compound, symmetry, case, functional, calculated widest gap near the Fermi level [eV], calculated gap between filled and empty levels [eV], lab value
Si₇CGe₆, "R3, #146", "B replacing Si (BSi) (site 2 of 3), 1 out of 14", mBJ, 0.967, 0.000, -
La₂Y₃LuO₉, "P3m1, #156", -, r²SCAN+D3(BJ), 4.436, 4.436, -
BaSF, "C2/m, #12", -, DD-RSH-CAM, 4.914, 4.914, band gap 2.7 eV (optical reflectance)
Ga₅P₃As₂, "Cm, #8", "Ge replacing As (GeAs) (site 2 of 2), 1 out of 6", HSE06, 1.729, 0.000, "undoped GaAs0.4P0.6 (alloy, F-43m): band gap 2.1 eV (300 K)"